DFT results

GGA-PBE predicts that 3C-BaRuO<sub>3</sub> (remark: doubtful) has an average volume per atom of 14 Å3/atom. In the lab, BaRuO3 (R-3m) shows a volume of 13.78 Å³/atom (diffraction). GGA-PBEsol predicts that TaNbO<sub>4</sub> (tantalum niobium oxide) (Cmmm) (at 5 GPa) has an average volume per atom of 11 Å3/atom. r2SCAN+D3(BJ) predicts that ordered W₀.₅Mo₀.₅PI (Pmc2₁, #26) (at 2 GPa) has an average volume per atom of 21 Å3/atom. SevenNet-0 (machine-learned potential) gives MnTe (manganese telluride) (Fm-3m) (+0.5% biaxial strain in the (111) plane) (remark: not the ground state) an average volume per atom of 24 Å3/atom. Measurements on unstrained MnTe (P63/mmc) find a volume of 24.89 Å³/atom (diffraction). PET-OMat-S+D3(BJ) (machine-learned potential) predicts that Cd<sub>4</sub>SeTe<sub>3</sub> (Pmm2) has an average volume per atom of 33 Å3/atom. PET-MAD-S 1.6 (machine-learned potential) gives K<sub>5</sub>NaSe<sub>3</sub> (potassium sodium selenide) (P-62m) (at 6 GPa) an average volume per atom of 27 Å3/atom. GGA-PBEsol gives InGa<sub>2</sub>PSb<sub>2</sub> (I-4m2) an average volume per atom of 27 Å3/atom. MACE-MPA-0 (machine-learned potential) predicts that Pb2ZrTiO6 (Amm2) (-2.25% biaxial strain in the (001) plane) has an average volume per atom of 15 Å3/atom. GGA-PBEsol predicts that GeSiCSn (Pmm2) (at 4 GPa) has an average volume per atom of 17 Å3/atom. GGA-PBEsol predicts that InNbS<sub>4</sub> (indium niobium sulfide) (R-3m) (at 10 GPa) has an average volume per atom of 18 Å3/atom. GGA-PBE predicts that cubic PbHfO3 (Pm-3m) has an average volume per atom of 14 Å3/atom. In the lab, PbHfO3 (Pbam) shows a volume of 14.12 Å³/atom (diffraction). PBE+D3(BJ) gives AlB<sub>3</sub>As<sub>4</sub> (Imm2) (at 2 GPa) an average volume per atom of 18 Å3/atom. rev-vdW-DF2 gives Cu<sub>3</sub>GeO<sub>4</sub> (Cm) an average volume per atom of 11 Å3/atom. PET-OMat-S (machine-learned potential) predicts that VSe (vanadium selenide) (P6<sub>3</sub>/mmc) has an average volume per atom of 18 Å3/atom. Experiment gives it a volume of 16.59 Å³/atom (diffraction). GGA-PBE predicts that PtGe<sub>2</sub> (platinum germanide) (Pnnm) has an average volume per atom of 18 Å3/atom. Experiment gives it a volume of 17.39 Å³/atom (diffraction). EAM (force field) predicts that hexagonal Mg2Ni (P6222) (+0.5% biaxial strain in the (11-20) plane) (remark: doubtful: it relaxed to a cell whose proportions differ from the given one's by over 8%) has an average volume per atom of 19 Å3/atom. In experiments on unstrained Mg2Ni (P6222), the volume is 17.25 Å³/atom (diffraction). LAK gives HgCd<sub>2</sub>S<sub>2</sub>Se (P3m1) an average volume per atom of 28 Å3/atom. LDA gives Al<sub>2</sub>AsN (P4/mmm) (-1.5% uniaxial strain along [100]) an average volume per atom of 13 Å3/atom. SevenNet-0 (machine-learned potential) predicts that BaCuGaP<sub>2</sub> (barium copper gallium phosphide) (I-4m2) (+0.5% uniaxial strain along [100]) has an average volume per atom of 21 Å3/atom. LAK predicts that rock salt MgO (+3% biaxial strain in the (111) plane) has an average volume per atom of 10 Å3/atom. In experiments on unstrained MgO (Fm-3m), the volume is 9.34 Å³/atom (296 K, diffraction). GGA-PBEsol predicts that PbCdS<sub>2</sub> (lead cadmium sulfide) (P3m1) (at 4 GPa) has an average volume per atom of 27 Å3/atom. GFN1-xTB (tight binding) gives Pb<sub>4</sub>SSe<sub>2</sub>Te (C2/m) (+2% uniaxial strain along [010]) an average volume per atom of 26 Å3/atom. PET-MAD-S 1.6 (machine-learned potential) gives HfZrNb<sub>2</sub>O<sub>8</sub> (hafnium zirconium niobium oxide) (Pmm2) (-0.5% biaxial strain in the (001) plane) an average volume per atom of 11 Å3/atom. LDA gives perovskite CsCaF<sub>3</sub> an average volume per atom of 17 Å3/atom.